{"compound": "GaAl2InAs2Sb2", "space_group": "Cm", "method": "B3LYP", "computed E_gap [eV]": 1.37}
{"compound": "Al2In3As4Sb", "space_group": "R3m", "system": "keeping the In3Al2P4Sb lattice", "method": "mTASK", "computed E_gap [eV]": 1.62}
{"compound": "CrVO4-type GaPO4", "system": "keeping the AlPO4 lattice", "method": "evGW0@r²SCAN", "computed E_gap [eV]": 6.95, "experiment": "unstrained GaPO4 (P3121): band gap = 7.1 eV"}
{"compound": "TaMnNiRh", "space_group": "I-4m2", "system": "+1.5% uniaxial strain along [001]", "method": "HSE06", "remark": "doubtful: it relaxed to a cell whose proportions differ from the given one's by over 8%", "computed E_gap [eV]": 0.00}
{"compound": "Mn2SbN", "space_group": "P-6m2", "method": "HSEsol", "remark": "not the ground state", "computed E_gap [eV]": 0.00}
{"compound": "ZnPtPdTe6", "space_group": "P312", "system": "keeping the PdPtNiTe6 lattice", "method": "HSE06", "computed E_gap [eV]": 0.00}
{"compound": "Mg2TeO5", "space_group": "Cmcm", "method": "HSE06", "computed E_gap [eV]": 4.15}
{"compound": "Sb3S4", "space_group": "P6_3/m", "method": "HSE06", "computed E_gap [eV]": 0.00}
{"compound": "Zn3Cu2MgO6", "space_group": "P31m", "method": "LDA", "computed E_gap [eV]": 0.00}
{"compound": "AlScPAs", "space_group": "I4_1md", "method": "MS2", "computed E_gap [eV]": 0.00}
{"compound": "Na2H4ScO4Cl", "space_group": "P4/nmm", "method": "HSE06", "computed E_gap [eV]": 6.30}
{"compound": "InSc3N4", "space_group": "R3m", "method": "evGW0@r²SCAN", "computed E_gap [eV]": 2.61}
{"compound": "SnSc2Se2Te2", "space_group": "Imm2", "method": "HSE06", "computed E_gap [eV]": 0.63}
{"compound": "LiBr", "space_group": "P6_3mc", "system": "at a pressure of 3 GPa", "method": "AM05", "computed E_gap [eV]": 5.28, "experiment": "LiBr (NaCl structure, Fm-3m) at ambient pressure: band gap = 7.6 eV"}
{"compound": "In3AuAs2Se2", "space_group": "P-4m2", "method": "PBE0", "remark": "doubtful: the k-mesh, or the interpolation on it, may be too coarse", "computed E_gap [eV]": 0.75}
{"compound": "CoFe5Mn2", "space_group": "Imm2", "method": "HSE06", "computed E_gap [eV]": 0.00}
{"compound": "palmierite-type Nb2Ba3O8", "method": "HSE06", "computed E_gap [eV]": 6.17}
{"compound": "SiGe4", "space_group": "R-3m", "method": "GFN1-xTB (tight binding)", "computed E_gap [eV]": 0.00, "experiment": "Ge0.8Si0.2 (alloy, Fd-3m): band gap = 0.86 eV (single crystal)"}
{"compound": "Sn2CuPd2Au", "space_group": "P3m1", "system": "uniaxial strain ∥ [1-100]: +1%, transverse dimensions constant", "method": "GAM", "computed E_gap [eV]": 0.00}
{"compound": "GaMoHf4", "space_group": "P4/mcc", "method": "OFR2", "computed E_gap [eV]": 0.00}
{"compound": "InKO2", "space_group": "R-3m", "method": "PBEsol", "computed E_gap [eV]": 2.21}
{"compound": "Ti2SiMoC4", "space_group": "P3m1", "system": "(0001) plane strained biaxially by -3%", "method": "rMS-RPBEl", "computed E_gap [eV]": 0.00}
{"compound": "BiZr6Ti", "space_group": "P-3", "method": "r2SCAN", "computed E_gap [eV]": 0.00}
{"compound": "AlGaCu2Te2Se2", "space_group": "C2", "method": "LDA+SOC", "computed E_gap [eV]": 0.21}